AuC3NH5Cl [#11]
functional: r2SCAN+rVV10
ΔE_f: -0.11 eV/atom

Mg2NaRb2H7 [#139]
functional: r2SCAN
ΔE_f: -0.30 eV/atom

FeLu2C4 [#72]
functional: r2SCAN
ΔE_f: -0.35 eV/atom

Be12W [#139]
functional: r2SCAN
ΔE_f: -0.10 eV/atom

AlPt2Ca [#59]
functional: r2SCAN
ΔE_f: -1.00 eV/atom

TaMnRuSi [F-43m]
functional: r2SCAN
ΔE_f: -0.48 eV/atom

AgMgC2O6 [#2]
functional: r2SCAN
ΔE_f: -1.56 eV/atom

MnCu2RbCl8 [#2]
functional: r2SCAN+U+rVV10
ΔE_f: -1.15 eV/atom

MgTe [P4/m]
functional: r2SCAN+rVV10
ΔE_f: -0.91 eV/atom
lab value: MgTe (P63mc): formation enthalpy = -208 kJ/mol (powder, tabulated experimental enthalpy)

V2(PO4)3 [P-1]
functional: r2SCAN+U
ΔE_f: -2.41 eV/atom

AuMg4Y [#189]
functional: r2SCAN
ΔE_f: -0.36 eV/atom

Ag2RuSc8 [#12]
functional: r2SCAN
ΔE_f: -0.25 eV/atom

SrCa2Sb2 [P-3m1]
functional: r2SCAN+rVV10
ΔE_f: -1.24 eV/atom

InZnLa14 [#123]
functional: r2SCAN
ΔE_f: -0.10 eV/atom

La2NiCuGe2 [P-6m2]
functional: r2SCAN
ΔE_f: -0.75 eV/atom

Rh6ZrSc [#123]
functional: r2SCAN
ΔE_f: -0.69 eV/atom